Calculated properties

Compound; Space group; System; Method; Remark; Result; expt.
Li₂Mo₃Te₄; P1̄, no. 2; -; r²SCAN+rVV10; -; compression modulus 47 GPa; -
Sc2Ga5RhO12; P-1; -; DFT (r2SCAN); -; net magnetization 0.00 μB per atom; -
Ti3Ta2WO14; P21/m; -; r²SCAN+rVV10; -; "theoretical density 6.16 g/cm3; signed distance to the hull of all other phases (positive above) 35 meV atom⁻¹; atomisation energy per atom 7.03 eV per atom"; -
NaCuO2; C2/m; -; hybrid DFT (HSE06); -; calculated E_g^dir 2.91 eV; -
NiP₂; Pbca, no. 61; -; DFT (r2SCAN); -; net magnetization 0.00 μB per atom; -
Li₂SrGeO₄; I4̄2m, no. 121; -; DFT (r2SCAN); -; formation energy -2.43 eV per atom; -
Rb₂UO₂Cl₄·2H₂O; P1̄, no. 2; -; hybrid DFT (HSE06); -; calculated energy gap 4.25 eV; -
Cu2GaAlTe4; I-4; -; hybrid DFT (HSE06); -; calculated energy gap 1.63 eV; Cu2GaAlTe4 (alloy, I-42d): band gap = 1.42 eV (nanostructure)
ZrNi₂Zn₃(110) slab; Imm2, no. 44; spin polarisation off; DFT (r2SCAN); -; surface energy σ 1.79 J m⁻²; -
rhombohedral Bi2Se3; R-3m; -; rev-vdW-DF2; -; "theoretical density 7.49 g/cm3; signed distance to the hull of all other phases (positive above) -69 meV atom⁻¹"; density = 7.5 g/cm³ (hexagonal, 298 K)
HfTaSiBO₈; I4̄m2, no. 119; -; DFT (r2SCAN); -; compression modulus 270 GPa; -
Pb₃Th₂Zr₄N₄; P6₃/mmc, no. 194; spin polarisation off; DFT (r2SCAN); -; "theoretical density 10.22 g/cm3; atomisation energy per atom 5.96 eV per atom; total DOS at the Fermi energy 0.513 per eV per atom"; -
Zn₁₆S₁₇; C2, no. 5; -; hybrid DFT (HSE06); -; V/N 20.1 Å^3/atom; -
Ti₆AlGe(101̄0) slab; P6̄m2, no. 187; -; DFT (r2SCAN); -; surface energy σ 2.02 J m⁻²; -
Y₂Pd(103) slab; I4/mmm, no. 139; -; DFT (r2SCAN); -; work function Φ 3.36 eV; -
Y₅Rh₂Te₂; Cmce, no. 64; -; r²SCAN+rVV10; the magnetic order is undecided; net magnetization 0.11 μB per atom; -
BaCa₆O(PO₄)₄(112̄6) slab; R3̄m, no. 166; -; DFT (r2SCAN); -; surface energy σ 0.93 J m⁻²; -
Be₃BN₃; P6₃mc, no. 186; -; DFT (r2SCAN); -; "G 212 GPa; Young's modulus 497 GPa"; -
NiGaSn(021) slab; Cmce, no. 64; spin polarisation off; DFT (r2SCAN); -; surface energy σ 0.71 J m⁻²; -
HfZr₂TiFe₆Al₂; P3m1, no. 156; -; DFT (r2SCAN); -; mean E_vac for a set of vacancies 2.82 eV; -
MgAgIn(111) slab; F4̄3m, no. 216; -; DFT (r2SCAN); -; surface energy σ 0.71 J m⁻²; -
CaCo₇F₁₆; I422, no. 97; -; hybrid DFT (HSE06); -; "theoretical density 4.75 g/cm3; signed distance to the hull of all other phases (positive above) 73 meV atom⁻¹"; -
CoFe3N4; P-43m; (331) surface; DFT (r2SCAN); -; surface energy σ 1.55 J m⁻²; -
FePt; P4/nmm, no. 129; -; DFT (r2SCAN); -; "theoretical density 14.99 g/cm3; signed distance to the hull of all other phases (positive above) 120 meV atom⁻¹; atomisation energy per atom 5.39 eV per atom; total DOS at the Fermi energy 0.61 per eV per atom"; FePt (tetraferroplatinum, P4/mmm): density = 15.07 g/cm³